Task: estimate the DFT-PBE result for the (10-10) facet of wurtzite CdTe (space group P63mc) (16.2 Å thick film).
Answer: theoretical Eg 1.1 eV
Experimentally, CdTe (wurtzite, P63mc) has a band gap of 1.53 eV (nanostructure, micro-photoluminescence).

Q: What does HSE06@PBE give for the (001) facet of triclinic RuP4 (18.6 Å thick film)?
A: The theoretical Eg is 1.1 eV.
As measured, bulk RuP4 (h, triclinic, P-1) has a band gap of 0.64 eV (powder, 400 to 550 K, thermal gap, twice the resistivity activation energy, resistivity vs temperature).

Task: estimate the HSE06@PBE result for BTaO4 (space group I41/amd).
Answer: theoretical Eg 5.6 eV

Task: estimate the r2SCAN+rVV10 result for the (100) facet of α-cristobalite SiO2 (5.0 Å thick film).
Answer: theoretical Eg 6.6 eV
Measurements on bulk SiO2 (quartz, P3121) find a band gap of 9.0 eV (approximate).

Q: What does LDA (VWN) give for InTe (indium telluride) (space group C2/m)?
A: The theoretical Eg is 0.0 eV.
Experimentally, InTe (I4/mcm) has a band gap of 0.22 eV (polycrystal, optical absorption).

Q: What does DFT-PBE give for TiGe2O6 (space group C2)?
A: The theoretical Eg is 4.0 eV.

Task: estimate the PBE+D3(BJ) result for an ultrathin sheet of BiSb3Se2Te4 (space group Cm) (3L).
Answer: theoretical Eg 0.3 eV

Task: estimate the HSE03 result for an ultrathin sheet of PtS2 (platinum sulfide) (space group P-3m1) (4L).
Answer: theoretical Eg 0.8 eV
Measurements on PtS2 (1T layered, P-3m1) find a band gap of 1.03 eV (few layers, film, 3.8 nm, 77 K, STS).

Q: What does revPBE give for the (0001) facet of Au-Ag compound AuAg3 (space group P63/mmc) (7.1 Å thick film)?
A: The theoretical Eg is 0.0 eV.

Task: estimate the PBE0@PBE result for an ultrathin sheet of Sb2Se3 (space group Pnma) (2L).
Answer: theoretical Eg 1.8 eV
Measurements on bulk Sb2Se3 (Pnma) find a band gap of 1.2 eV (300 K).

Q: What does HSE06@PBE give for the (11-20) facet of alpha-GeTe (12.5 Å thick film)?
A: The theoretical Eg is 1.0 eV.
In experiments on bulk GeTe (R3m), the optical gap is 0.5 eV.

Q: What does PBEsol+D3(BJ)+SOC give for a sheet of Janus SnSSe (space group P3m1) (2 layers)?
A: The theoretical Eg is 0.6 eV.
In the lab, SnSSe (alloy, P-3m1) shows a band gap of 1.59 eV (nanostructure, diffuse reflectance).

Task: estimate the PW91 result for an ultrathin sheet of Bi3Sb3Se3Te2S4.
Answer: theoretical Eg 0.8 eV

Task: estimate the HSEsol result for BaSc2HfO6 (barium scandium hafnium oxide) (space group Pmc21).
Answer: theoretical Eg 5.1 eV

Task: estimate the PBE+D3 result for antifluorite Mg2Si.
Answer: theoretical Eg 0.2 eV
In the lab, Mg2Si (Fm-3m) shows a band gap of 0.77 eV (extrapolated to 0 K).

Task: estimate the DFT-HSE06 result for Cd2SeTe (space group P3m1).
Answer: theoretical Eg 1.0 eV